First-principles data

At the r²SCAN level, the (11-1) surface of Be8Cd8Ge16SbP31 (space group P1) shows a surface energy of 0.83 J/m².
At the r2SCAN+rVV10 level, cubic Lu$_3$SnC (space group Pm$\bar{3}$m) shows a volume of 20.9 Å³ per atom.
At the r²SCAN level, monoclinic Tb$_2$Ir$_2$In(11$\bar{1}$) surface (space group C2/c) shows a surface energy of 1.26 J/m².
According to HSE, Zn2Si2As3P (space group C2) has a theoretical band gap of 1.77 eV.
According to r²SCAN, B19 VPt(100) surface (space group Pmma) has a surface energy of 2.27 J/m².
According to r²SCAN, tetragonal Mo$_2$O$_5$(130) surface (space group I$\bar{4}$) has a surface energy of 0.79 J/m².
At the HSE06 with spin-orbit coupling where it matters, over all directions level, zircon ScVO$_4$ shows a mean electron mass of 1.10 electron masses.
At the TASK level, rhombohedral La$_3$YO$_6$ (space group R$\bar{3}$) shows a theoretical excess of the least direct gap over the band gap in TASK of 0.02 eV.
At the r²SCAN level, O in an interstitial position in orthorhombic TiTaSi (space group Fddd) shows a binding energy of one added O atom of 2.93 eV, a volume that one added O atom takes up of 7.8 Å³ and a change of the cell's net moment with one O atom added of 0.00 μB.
At the r2SCAN, for its lowest face level, Y2B3C2 (space group Cmmm) shows a surface energy of 1.31 J/m² and a work function of 2.87 eV.
According to r²SCAN, monoclinic Ti$_3$Te$_4$ (space group C2/m) has a density of 6.19 g/cm³, an energy above competing phases of -21 meV/atom, a cohesive energy of 4.17 eV/atom and a states at Fermi level of 0.51 per eV per atom.
According to r²SCAN, monoclinic Sr$_2$TaN$_3$ (space group C2/c) has a volume of 17.8 Å³ per atom. When Sr2TaN3 (C2/c) is measured, the volume is 17.68 Å³/atom (diffraction).
According to HSE, trigonal SrAl$_2$Ge$_2$O$_8$ (space group P$\bar{3}$) has a net moment of 0.00 μB per atom.
According to GGA-PBEsol, monoclinic TiNb$_5$C$_5$ (space group Cm) has an energy of formation of -0.75 eV per atom.
At the r²SCAN level, tetragonal LaCu$_2$Cd$_9$ (space group I4$_1$/amd) shows a mean energy of a set of vacancies of 1.00 eV.
According to rev-vdW-DF2, A7 Sb(01$\bar{1}$5) surface has a surface energy of 0.41 J/m².
According to r2SCAN+rVV10, rhombohedral Ca$_3$Al$_2$O$_6$ (space group R$\bar{3}$) has a net moment of 0.00 μB per atom.
At the r²SCAN level, cubic MgZr$_3$ (space group Pm$\bar{3}$m) shows a density of 5.51 g/cm³, an energy above competing phases of 56 meV/atom, a cohesive energy of 4.65 eV/atom and a states at Fermi level of 0.96 per eV per atom.
At the r2SCAN+rVV10 level, monoclinic Sb$_3$Te$_2$Se$_2$(20$\bar{1}$) surface (space group C2/m) shows a work function of 4.13 eV.
At the HSE level, rhombohedral Tl$_2$Ti$_3$Sn(PO$_4$)$_6$ (space group R3) shows a net moment of 0.00 μB per atom.
At the r²SCAN level, rhombohedral Nb$_3$W(PO$_4$)$_6$ (space group R3) shows a largest atomic moment of 1.04 μB, a magnetisation of 0.07 T and a lead of parallel spins over the best other order of 23 meV per magnetic atom.
According to r²SCAN, CaScBi (space group P4/nmm) has an energy of formation of -0.79 eV per atom.
According to RPBE, monoclinic MnIr$_5$(20$\bar{1}$) surface (space group P2/m) (slab: large) has an adsorption energy of H by RPBE of -0.503 eV.
At the r2SCANh level, Cu16Zn8Sn7MoS32 (space group Cm) shows an energy of formation of -0.60 eV per atom.